DFT results

Formula & Space group & Case & experiment & Method & Remark & Result \\
\hline
ringwoodite (magnesium orthosilicate) & - & neutral Mg vacancy, periodic cell with 56 atoms & undoped Mg2SiO4 (forsterite, Pnma): band gap = 7.8 eV & HSE06+D4 & - & theoretical largest eigenvalue gap in the neighborhood of the Fermi level 5.469 eV; theoretical ε(lowest unoccupied) − ε(highest occupied) 0.000 eV; net spin magnetic moment per cell 2 μB; largest atomic spin magnetic moment 0.223 μB \\
Ga$_6$AsP$_2$Sb$_3$ & P31m & - & - & PET-OMat-S (machine-learned potential) & - & bulk modulus B$_0$ 54 GPa \\
Co$_2$PtCu & Pmmm & - & - & EAM (force field) & - & min. optical phonon freq. at Γ (imag. as negative) 87.37 cm-1 \\
Mo$_3$Al & Immm & - & - & EAM (force field) & without LO-TO splitting & maximum zone-center phonon frequency (no LO-TO splitting) 315 cm-1 \\
Ga$_2$AlN$_3$ & P6$_3$mc & Si dopant on a Ga site (site 1 of 2), on 1 of 12 sublattice sites & Ga2AlN3 (alloy, P63mc): band gap = 4.09 eV (film, photoluminescence peak) & r2SCAN & - & theoretical largest eigenvalue gap in the neighborhood of the Fermi level 2.601 eV; theoretical ε(lowest unoccupied) − ε(highest occupied) 0.000 eV \\
beta-germanium nitride(0001) slab & P6$_3$/m & 6.2 Å thick & - & PW91 & - & ionization potential 6.09 eV \\
ordered Hg$_{0.6}$Zn$_{0.4}$Se$_{0.2}$Te$_{0.8}$ & Cm & neutral Zn vacancy (next to 4 Te), supercell size: 30 atoms, reference: pure elements & - & r2SCAN & - & defect formation enthalpy ΔH$_f$ 2.09 eV \\
Ba2ReGeO6 & P-3m1 & - & - & PBEsol & - & DOS within ~0.4 eV of E$_F$ 0.206 states/eV per atom; spin polarisation in the vicinity of the Fermi level 44.10 %; largest atomic spin magnetic moment 1.877 μB \\
thallium gallium diselenide (TlGaSe$_2$) & I4/mcm & (100) facet, 3.9 Å thick & - & PBEsol & - & ionization potential 5.32 eV \\
wurtzite CdTe & P63mc & (10-10) surface, 12.1 Å film & CdTe (zinc blende, F-43m): electron affinity = 4.28 eV (300 K) & HSE06@PBE & - & conduction band minimum below the vacuum level 3.91 eV \\
VMn(110) slab & Pm$\bar{3}$m & 11.9 Å thick & - & PET-MAD-S 1.6 (machine-learned potential) & - & surface formation energy 3.52 J/m² \\
ordered W$_{0.75}$Mo$_{0.25}$SeTe & Pm & - & - & PBEsol & - & hole eff. mass (directional harmonic avg.) 1.042 m_e \\
indium monoselenide (InSe) & Pnnm & (001) facet, 12.4 Å thick & bulk InSe (ε and β): band gap = 1.25 eV (298 K, direct, approximate) & HSE06@PBE & - & theoretical energy band gap 1.66 eV \\
HfSn2Te3S2Se & - & sheet & - & PBE & - & electron work function 5.46 eV \\
ordered Hf$_{0.2}$Zr$_{0.8}$N & I4/m & - & - & vdW-DF-C09 & - & DOS within ~0.2 eV of E$_F$ 0.312 states/eV per atom \\
Na$_4$Zn$_4$SiCSe$_2$ & I4mm & - & - & PBEsol & - & volume per atom 19.3 Å³ per atom \\